1. Zr2VCN2 in I4mm: DFT-PBEsol (remark: doubtful) bulk modulus K 261 GPa
2. hexagonal La2O3 in P-3m1, +2.4% biaxial strain in the (0001) plane: DFT-PBEsol (remark: without LO-TO splitting) ω$_{max}$(Γ) 433 1/cm; vs experimental value: unstrained La2O3 (P-3m1): highest zone-centre phonon = 408 cm⁻¹ (single crystal, Raman spectroscopy)
3. hexagonal indium(III) nitride, -1.6% biaxial strain in the (0001) plane: PBEsol on HSE06 bands + SOC one-third of the trace of the electron mobility tensor at 300 K 4234 cm² V⁻¹ s⁻¹, electron mobility at 300 K averaged over directions in the strained plane 3724 cm² V⁻¹ s⁻¹, electron drift mobility at 300 K, perpendicular to the strain plane 5252 cm² V⁻¹ s⁻¹, μ$_{h}$ (300 K, directional average) 60.37 cm² V⁻¹ s⁻¹, average hole drift mobility in the plane of strain at 300 K 64.80 cm² V⁻¹ s⁻¹; vs experimental value: unstrained InN (P63mc): electron mobility = 3100 cm²/(V s) (300 K, Hall mobility, relatively pure samples); unstrained InN (wurtzite, P63mc): hole mobility = 30 cm²/(V s) (300 K)
4. HgGa2 in Fm-3m: DFT-PBEsol density of states within about 0.2 eV of the Fermi energy 0.352 states/eV per atom, G$_{H}$ 3.17 GPa, Young's modulus (Voigt–Reuss–Hill average) 9.33 GPa, second-order elastic constant C$_{11}$ 53.53 GPa, second-order elastic constant C$_{12}$ 50.56 GPa, second-order elastic constant C$_{44}$ 5.25 GPa
5. α-rhombohedral boron, at 5 GPa: DFT-PBEsol volumetric strain -2.161 %
6. trigonal MoWCSi in P3m1: AM05 density of states within about 0.2 eV of the Fermi energy 0.348 states/eV per atom, average electron speed at the Fermi level 4.412 10⁵ m/s, ħω_p (directional average) 4.035 eV, in-plane Drude plasma frequency 3.627 eV, Drude plasma energy ħω_p along the c axis 4.747 eV, product of resistivity and electron mean free path, averaged over directions 15.19 10⁻¹⁶ Ω m²
7. trigonal MoTiSi in P3m1: DFT-PBEsol calculated density 6.128 g/cm^3, mean distance to the closest neighbouring atom 2.533 Å, a-axis lattice constant 3.095 Å, c-axis lattice parameter 5.616 Å, average distance from the Si site to its 6 nearest neighbors 2.555 Å
8. cubic PtHfSi in F-43m: GW (G₀W₀@PBE) calculated min. direct gap 2.749 eV
9. rhombohedral NiPdSi$_{4}$ in R-3m: PET-OMat-S (machine-learned potential) G$_{H}$ 32.07 GPa, Young's modulus (Voigt–Reuss–Hill average) 89.01 GPa, second-order elastic constant C$_{11}$ 184.7 GPa, second-order elastic constant C$_{12}$ 113.6 GPa, second-order elastic constant C$_{13}$ 104.2 GPa, second-order elastic constant C$_{33}$ 178.1 GPa
10. trigonal VTaGe in P3m1: DFT-PBEsol (remark: doubtful) Drude plasma energy ħω_p along the c axis 3.522 eV
11. B3 zinc(II) oxide: RPBE V/N 13 Å^3/atom; vs experimental value: ZnO (P63mc): volume = 11.90 Å³/atom (298 K, diffraction)
12. cubic lithium iodide (LiI) in Fm-3m, +0.75% biaxial strain in the (001) plane: PBE+D3 V/N 27 Å^3/atom; vs experimental value: unstrained LiI (Fm-3m): volume = 27.00 Å³/atom (diffraction)
13. cubic Sr$_{4}$TeS$_{3}$ in Pm-3m: DFT (LDA) calculated band gap 1.8 eV
14. zincblende magnesium sulphide: DFT (LDA) V/N 22 Å^3/atom; vs experimental value: MgS (Fm-3m): volume = 17.61 Å³/atom (diffraction)
15. monoclinic InAl$_{2}$Cu$_{3}$O$_{6}$ in C2/m: PET-OMAD-S (machine-learned potential) G$_{H}$ 62.57 GPa, Young's modulus (Voigt–Reuss–Hill average) 166.2 GPa, highest zone-center phonon frequency of the computed cell 720.6 1/cm, CuAlO$_{2}$–CuInO$_{2}$ mixing energy (R-3m endmembers as reference) 34.99 meV atom⁻¹, polycrystalline Poisson's ratio ν (Hill average) 0.328, longitudinal sound speed in the polycrystalline material 6.549 km s⁻¹
16. tetragonal AlCo$_{2}$Nb in P4/mmm: SevenNet-0 (machine-learned potential) (remark: without LO-TO splitting) ω$_{max}$(Γ) 272 1/cm